Calculated properties

compound & space group & system & method & remark & result & lab value \\
\hline
rock-salt CsCl & Fm-3m & +2% biaxial strain in the (001) plane & PET-OMAD-S (machine-learned potential) & - & mean atomic volume 42.3 Å^3/atom & unstrained CsCl (Fm-3m): volume = 43.24 Å³/atom (diffraction) \\
MgZnO$_{2}$ & P3m1, trigonal & biaxially strained by +1.5% in the (0001) plane & rigid-ion Morse (force field) & - & mean atomic volume 11.9 Å^3/atom & - \\
Sc4Mn2In5 & Ibam & - & DFT-PBE & - & mean atomic volume 21.6 Å^3/atom & - \\
La$_{3}$Al & Pm$\bar{3}$m, cubic & same cell size and shape as La$_{3}$In & MACE-MPA-0 (machine-learned potential) & - & bulk modulus B$_{0}$ 31 GPa & - \\
γ-CuBr & - & biaxially strained by +2% in the (111) plane & DFT-PBE & doubtful & average of the two in-plane principal stresses (tension taken as positive) 1.373 GPa & - \\
EuPt4Ga4 & P63/mmc & - & PBE+U & - & net spin moment 0.79 μB per atom & - \\
In$_{2}$GaAlN$_{4}$ & P2$_{1}$, monoclinic & shear strain of +1.5% between the [100] and [010] directions & DFT-HSE06 & - & calculated minimum direct band gap 1.912 eV & - \\
AgNa$_{7}$O$_{4}$ & R$\bar{3}$m, rhombohedral & - & HSE06+D3(BJ) & - & calculated minimum direct band gap 2.237 eV & - \\
Cd$_{2}$SnGeO$_{6}$ & R3, rhombohedral & same cell size and shape as Zn$_{2}$SnGeO$_{6}$ & DFT-PBE & - & mean NN distance 1.949 Å & - \\
ScInGa$_{2}$O$_{6}$ & R3, rhombohedral & - & DFT (LDA) & doubtful: it includes the strain energy of another functional's geometry & ΔH$_{f}$ -2.46 eV per atom & - \\
WTi$_{4}$C$_{5}$ & R$\bar{3}$m, rhombohedral & biaxially strained by +2% in the (10$\bar{1}$0) plane & PET-OMAD-S (machine-learned potential) & - & strain-induced change in total energy 12.42 meV/atom; average of the two in-plane principal stresses (tension taken as positive) 9.791 GPa & - \\
GeSiO$_{4}$ & P2$_{1}$, monoclinic & biaxially strained by -1.2% in the (100) plane & DFT-HSE06 & - & calculated minimum direct band gap 5.754 eV & - \\
WS$_{3}$ & P4/ncc, tetragonal & - & WC & - & electron effective mass m* 0.39 m_0 & - \\
cubic BaF2 & Fm-3m & - & CHGNet 0.3.0 (machine-learned potential) & - & mean atomic volume 20.6 Å^3/atom & volume = 19.86 Å³/atom (diffraction) \\
Ge$_{3}$Si$_{3}$N$_{8}$ & P$\bar{6}$, hexagonal & (0001) in-plane biaxial strain of -2.25%, no out-of-plane cell relaxation & DFT-PBEsol & doubtful & harmonic mean of the directional hole effective masses 1.643 m_0; strain-induced change in total energy 19.98 meV/atom & - \\
Sr$_{2}$ZrNbO$_{6}$ & I4/m, tetragonal & - & MACE-MPA-0 (machine-learned potential) & - & lowest zone-center optical phonon frequency (negative if imaginary) -72.79 cm^-1 & - \\